the (112̄0) BeGeAs₂ surface (R3m, rhombohedral) (3.8 Å thin film) was studied in PBE+rVV10L, where its E_vac − E_CBM equals 4.4 eV.
Cd_{Al} in AlN (F4̄3m, cubic) (substitution level 1/27) was studied in mBJ, where its calculated maximum bandgap in the neighbourhood of the Fermi energy equals 3.759 eV and its calculated E_gap (HOMO-LUMO) equals 0.000 eV. In the lab, undoped AlN (zincblende, F-43m) shows a band gap of 5.34 eV.
Within r²SCAN, hexagonal Sc₃In (P6₃/mmc, hexagonal) (remark: doubtful) is found to have an average DOS within approximately ±0.4 eV of the Fermi level of 1.308 states/eV per atom.
A nanosheet of Sn₂SO was studied in PBE (remark: doubtful: it includes the strain energy of another functional's geometry), where its mixing enthalpy ΔH_mix with respect to SnO and SnS in the same 2D structure equals 93.62 meV atom⁻¹.
Within PBE+D3(BJ), InGa₂Al₃P₆ (P31m, trigonal) (remark: doubtful) is found to have a me* of 0.32 m_e.
Within rSCAN, BN (P6̄m2, hexagonal) is found to have a calculated band gap of 4.8 eV. As measured, it has an optical gap of 6.04 eV (deep-UV cryogenic micro-photoluminescence of the exciton).
Within PBEsol, ordered W₀.₅Mo₀.₅ (P2₁/m, monoclinic) is found to have a unit-cell parameter a of 2.721 angstrom, a lattice parameter b of 4.454 angstrom, a c of 5.210 angstrom, a mass per unit volume of 14.95 g/cm3, a mean nearest-neighbor separation of 2.717 angstrom and a lattice angle β of the conventional cell of 100.0 deg.
A neutral Se vacancy (site 1 of 2) in Ge6S3Se2Te (P3m1) (36-atom cell, from the pure elements) was studied in PBEsol, where its formation enthalpy equals 2.5 eV.
Within PET-MAD-S 1.6+D3(BJ) (machine-learned potential), ordered MoSe₁.₅Te₀.₅ (Pmc2₁, orthorhombic) is found to have a formation energy from the elements of -0.6 eV per atom.
Ni₂SbPS₆ (P31m, trigonal) was studied in r²SCAN (remark: doubtful: it includes the strain energy of another functional's geometry), where its formation energy from the elements equals -0.3 eV per atom.
Within PW91, the (110) Rb₂KCrF₆ surface (Fm3̄m, cubic) (6.3 Å thin film) is found to have a net magnetic moment μ of 0.3 Bohr magnetons per atom.
Within PBE, the (001) bcc Fe surface (9.9 Å thin film) is found to have an average DOS within approximately ±0.2 eV of the Fermi level of 1.164 states/eV per atom, a spin polarisation of the electronic states near the Fermi level of -13.08 % and a largest single-site spin moment (m_max) of 2.941 μB.
Within PET-OMat-S (machine-learned potential), ordered Mg₀.₅Cd₀.₅Te (Cm, monoclinic) is found to have a mean atomic volume of 35 A^3/atom.
Within LDA, the (10-10) surface of wurtzite GaN (P63mc) (8.4 Å film) is found to have an E_vac − E_CBM of 4.6 eV. Experiment gives it an electron affinity of 4.06 eV ((10-10) face, scanning tunnelling spectroscopy in vacuum).
Within HSE06@PBE, the (100) surface of GeSiO4 (P-421m) (4.4 Å film) is found to have an ionization energy of 9.2 eV.
Within PBEsol+D3(BJ), a neutral As-on-P antisite in Al2PAs (Pmn21) (32-atom cell, from the pure elements) (remark: doubtful: it includes the strain energy of another functional's geometry) is found to have a formation enthalpy of 0.3 eV.
Neutral V_{N} (site 1 of 3) in Hf₂Ti₆CN₇ (I4/mmm, tetragonal) (32 atoms per supercell) was studied in PBEsol, where its mean radial displacement of the defect's first coordination shell (positive outward) equals 0.072 angstrom and its largest atomic shift in the host crystal equals 0.115 angstrom.
A neutral O vacancy in Na3OCl (Pm-3m) (35-atom cell, from the pure elements) was studied in LDA (remark: doubtful: it includes the strain energy of another functional's geometry), where its formation enthalpy equals 5.2 eV.
Ga3Al3As5P (Cm) was studied in SevenNet-l3i5 (machine-learned potential), where its longitudinal acoustic velocity (polycrystalline average) equals 5.076 km/s, its S-wave velocity of the polycrystalline material equals 2.757 km/s and its ΘD (elastic) equals 321.3 K.
the (112̄0) Al₂GaNP₂ surface (P3m1, trigonal) (3.6 Å thin film) was studied in PBE+D4, where its E_vac − E_CBM equals 3.8 eV.
Within HSE06, Zn substituting for Al (site 2 of 2) in Al5GaN6 (P31m) (20% Zn) is found to have a calculated maximum bandgap in the neighbourhood of the Fermi energy of 4.453 eV and a calculated E_gap (HOMO-LUMO) of 0.000 eV.
Neutral Ge_{Sn} in ordered Sn₀.₁Ge₀.₇Si₀.₂ (Cm, monoclinic) (40 atoms per supercell) was studied in SCAN, where its average DOS within approximately ±0.4 eV of the Fermi level equals 0.038 states/eV per atom.
the (110) Ta₂NbIr surface (Fm3̄m, cubic) (4.5 Å thin film) was studied in PBEsol, where its E_surf equals 2.6 J/m^2.
Within PBE, neutral Hᵢ in ScAl (R3̄m, rhombohedral) (32-atom supercell at +4.5% (111) epitaxial strain) is found to have an average DOS within approximately ±0.4 eV of the Fermi level of 0.625 states/eV per atom.
ordered InP₀.₅Sb₀.₅ (R3m, rhombohedral) was studied in PBE (remark: doubtful), where its average DOS within approximately ±0.2 eV of the Fermi level equals 0.043 states/eV per atom.
A nanosheet of Sb₂SeTe₂ (R3m, rhombohedral) (3 monolayers) was studied in PBE0@PBE (remark: doubtful), where its E_vac − E_CBM equals 3.8 eV.
Within LDA, the (010) PtNiSi₂ surface (Pmc2₁, orthorhombic) (11.6 Å thin film) is found to have an average DOS within approximately ±0.2 eV of the Fermi level of 0.479 states/eV per atom.
FeCoNi (I4mm, tetragonal) was studied in PBEsol, where its average DOS within approximately ±0.4 eV of the Fermi level equals 1.108 states/eV per atom, its spin polarisation of the electronic states near the Fermi level equals -52.42 % and its largest single-site spin moment (m_max) equals 2.495 μB.
wurtzite GaP (P6₃mc, hexagonal) was studied in HSE06@PBE, where its calculated band gap equals 2.2 eV. Experiment gives GaP (P63mc) a band gap of 2.19 eV (nanostructure, film, 10 K, photoluminescence excitation).
the (100) beta-Ga₂O₃ surface (18.2 Å thin film) was studied in HSE06@PBE, where its ionization energy equals 8.4 eV.
Within MACE-MPA-0 (machine-learned potential), the (112̄0) EuGe₂ surface (P6/mmm, hexagonal) (11.0 Å thin film) is found to have an E_surf of 0.5 J/m^2.
TiSnO₄ (I4̄m2, tetragonal) was studied in rigid-ion Morse (force field), where its mean atomic volume equals 12 A^3/atom.